Computed values

ScLaO3 (P-3m1); GW (G0W0@PBE); calculated minimum direct band gap 4.903 eV [experiment: ScLaO3 (Pnma): band gap = 6.0 eV (onset of optical conductivity)]
PbSi2N4 (Cc); HSE06@PBE; calculated minimum direct band gap 2.165 eV
Al4PAs2Sb (Pmm2), uniaxial strain ∥ [100]: +2.4%, transverse dimensions constant; HSE06@PBE; calculated minimum direct band gap 1.509 eV
HfY2GeO7 (Cm); HSE; calculated minimum direct band gap 6.064 eV
Zr3HfO8 (Pmmm); r²SCAN; calculated minimum direct band gap 3.915 eV
Bi3GaO6 (R3); HSE; calculated minimum direct band gap 3.470 eV
CdP (Pbca); HSE06@PBE; calculated minimum direct band gap 1.164 eV
Se (P3_121), -1% axial strain in the [11-20] direction; r²SCAN+D3(BJ) (remark: doubtful: it relaxed to a cell whose proportions differ from the given one's by over 8%); calculated minimum direct band gap 1.220 eV [experiment: unstrained Se (P3221): smallest direct gap = 1.95 eV (at an unstated temperature)]